First-principles data

orthorhombic Cu₈Tl₃S₇ in Pmm2, No. 25 by DFT (r2SCAN) -> formation energy -0.31 eV per atom
α-TiBr₃ by r2SCAN+rVV10 -> formation energy -1.44 eV per atom [experiment: formation enthalpy = -551.9 kJ/mol (trigonal, 298 K)]
rhombohedral RhGdF₆ in R3̄, No. 148 by DFT (PBE) -> formation energy -2.76 eV per atom
orthorhombic Pt₅Sc₂NpLu₂ in Cmcm, No. 63 by DFT (r2SCAN) -> formation energy -1.26 eV per atom
tetragonal Tc₂MnN₃ in P4/mmm, No. 123 by DFT (r2SCAN) -> formation energy -0.12 eV per atom
tetragonal AlCuI₄ in I4̄, No. 82 by DFT (PBE) -> formation energy -0.52 eV per atom
tetragonal GaNaTe₂ in I4/mcm, No. 140 by DFT (r2SCAN) -> formation energy -0.72 eV per atom
Sr4Mn3O9 in Imm2 by r2SCAN+U -> formation energy -2.63 eV per atom
rhombohedral Fe₂MnO₄ in R3m, No. 160 by r2SCAN+U -> formation energy -1.80 eV per atom [experiment: Fe2MnO4 (Fd-3m): formation enthalpy = -1230 kJ/mol (298 K, thermochemical tables)]
Ba2FeWO6 in I4/mmm by r2SCAN+U -> formation energy -2.68 eV per atom
rhombohedral Ta₂ScC₂ in R3̄m, No. 166 by DFT (r2SCAN) -> formation energy -0.75 eV per atom
rhombohedral ZrPbO₃ in R3m, No. 160 by vdW-DF-cx -> formation energy -2.59 eV per atom
hexagonal CoOHCl in P6₃mc, No. 186 by r2SCAN+rVV10 -> formation energy -1.10 eV per atom
brezinaite (Cr3S4) in C2/m by r2SCAN+rVV10 -> formation energy -1.03 eV per atom [experiment: formation enthalpy = -599.2 kJ/mol (brezinaite, 298.15 K)]
tetragonal CoTi₂ in I4/mmm, No. 139 by DFT (PBE) -> formation energy -0.29 eV per atom
monoclinic TcBi₂O₅ in C2/m, No. 12 by hybrid DFT (HSE06) -> formation energy -1.27 eV per atom
orthorhombic GaNaS₂ in Pna2₁, No. 33 by DFT (PBE) -> formation energy -0.96 eV per atom
CaYMnGe2 in Cmcm by DFT (r2SCAN) -> formation energy -0.72 eV per atom
rhombohedral NiBa₂TeO₆ in R3̄m, No. 166 by DFT (PBE) -> formation energy -1.80 eV per atom
orthorhombic NiRb₃O₃ in Imm2, No. 44 by DFT (r2SCAN) -> formation energy -1.25 eV per atom
orthorhombic Rh₂ReLaSi₂ in Cmmm, No. 65 by DFT (r2SCAN) -> formation energy -0.76 eV per atom
Rb2AuF4 in P21/c by DFT (PBE) -> formation energy -1.96 eV per atom
trigonal Ni₂Te in P3̄m1, No. 164 by r2SCAN+rVV10 -> formation energy -0.12 eV per atom
orthorhombic VLaO₂N in P2₁2₁2₁, No. 19 by DFT (r2SCAN) -> formation energy -2.68 eV per atom
KPF6 in R-3 by r2SCAN+rVV10 -> formation energy -3.07 eV per atom [experiment: KPF6 (phase not stated): formation enthalpy = -2337 kJ/mol]
orthorhombic Mn₅Li₁₁SbO₁₈ in Fdd2, No. 43 by r2SCAN+U -> formation energy -2.14 eV per atom
monoclinic MoBe₂ZnN₄ in Pc, No. 7 by DFT (r2SCAN) -> formation energy -0.71 eV per atom
LiMn(PO4)(OH) in P-1 by DFT (r2SCAN) -> formation energy -2.17 eV per atom
γ-AlLiO₂ by DFT (PBE) -> formation energy -2.72 eV per atom [experiment: formation enthalpy = -1188.7 kJ/mol (γ, 298.15 K, solution calorimetry)]
orthorhombic LuSBr in Pmmn, No. 59 by DFT (r2SCAN) -> formation energy -2.24 eV per atom
orthorhombic TiCl₃ in Cmmm, No. 65 by r2SCAN+U+rVV10 -> formation energy -1.68 eV per atom [experiment: TiCl3 (α, BiI3 type, R-3): formation enthalpy = -691 kJ/mol]
cubic RuKO₃ in Pm3̄m, No. 221 by DFT (r2SCAN) -> formation energy -1.36 eV per atom